DFT results

(SeCl3)(SO3Cl) (R-3) by r²SCAN+D4 => calculated minimum direct band gap 2.46 eV
cesium palladium phosphide (Cs₇PdP) (Cmcm, orthorhombic) by r²SCAN => crystal density 2.29 g/cc, cohesive energy 1.50 eV atom⁻¹, N(E_F) 0.891 per eV per atom
Pt2ZrF8 (I422) by HSE => calculated minimum direct band gap 3.16 eV
scandium tantalum cobalt boride (ScTa₂Co₅B₂) (P4/mbm, tetragonal) by r²SCAN => mean atomic volume 11.5 Å3/atom
yttrium cobalt silicide (YCo₂Si₅) (P4mm, tetragonal) by r²SCAN => net spin moment 0.00 μB/atom
calcite-type FeBO₃ by PBE+U => maximum local magnetic moment 3.96 μ_B, magnetization 0.00 T, energy of the lowest non-ferromagnetic order relative to the ferromagnetic state -138 meV per magnetic atom; vs observed: ordered moment 4.7 μB (for Fe, at 77 K), saturation magnetisation 0.0115 T (300 K, weak net magnetisation of antiferromagnet)
LiW3Se3 (Pmna) by HSE => calculated E_gap 0.00 eV
PbAlB₂O₅F (Pmn2₁, orthorhombic) by GGA-PBE => mean atomic volume 12.3 Å3/atom
TiGeTe₃ (Pnma, orthorhombic) by r²SCAN+D4 => crystal density 5.66 g/cc, energy above the lowest-energy combination of other phases 29 meV per atom, N(E_F) 0.08 per eV per atom
CoNi₄Zn₂Al₃ intermetallic (P4/mmm, tetragonal) by r²SCAN => incompressibility 173 GPa
MnFeSiO4 (Cmc21) by r²SCAN+U => formation energy per atom -2.33 eV atom⁻¹
Th₂CTe₂ (R-3m, rhombohedral) by r²SCAN+rVV10 => formation energy per atom -0.79 eV atom⁻¹
SbO₂F (Cc, monoclinic) by r²SCANh => calculated minimum direct band gap 3.21 eV, calculated band gap in the presence of spin-orbit coupling 3.16 eV, crystal density 5.78 g/cc
RbAlMo2O8 (P-3m1) by r²SCAN => incompressibility 40 GPa
WMn2FeB4 (Pm) by r²SCAN => crystal density 8.97 g/cc, cohesive energy 5.88 eV atom⁻¹, N(E_F) 0.327 per eV per atom
Th₃Pt₃Bi₄ intermetallic (I4mm, tetragonal) by HSE => calculated E_gap 0.00 eV
MnSiF₆ (P2₁/c, monoclinic) by r²SCAN+U => crystal density 3.34 g/cc, energy above the lowest-energy combination of other phases -52 meV per atom
Ag₂SrSiSe₄ (I-42m, tetragonal) by HSE => formation energy per atom -0.87 eV atom⁻¹
iron germanide (FeGe₂) (Fm-3m, cubic), double counting: fixed, kelvin: 600 by PBEsol+DMFT at 600 K with a fixed double counting => relative DMFT spectral weight of the magnetic ions at the poorer gap edge (taken as 0 for no gap or a gap set by a wide band) 0.0 %
iron nitride (Fe₆N₅) (R-3m, rhombohedral) by r²SCAN => maximum local magnetic moment 3.17 μ_B, magnetization 0.00 T, unsigned degree of spin polarisation at E_F 0.0 %
Y₂GeI₂ (P-3m1, trigonal) by HSE => calculated E_gap 0.52 eV
NaBa₂InBi₄ intermetallic (Cm, monoclinic) by r²SCAN => mean atomic volume 35.6 Å3/atom
Rb3Pt2Sc3S10 (Cm) by r²SCAN+rVV10 => crystal density 4.10 g/cc, energy above the lowest-energy combination of other phases 40 meV per atom, cohesive energy 4.69 eV atom⁻¹
calcium tantalum fluoride (CaTaF₇) (Imm2, orthorhombic) by HSE => calculated minimum direct band gap 7.78 eV, crystal density 4.16 g/cc, energy above the lowest-energy combination of other phases -46 meV per atom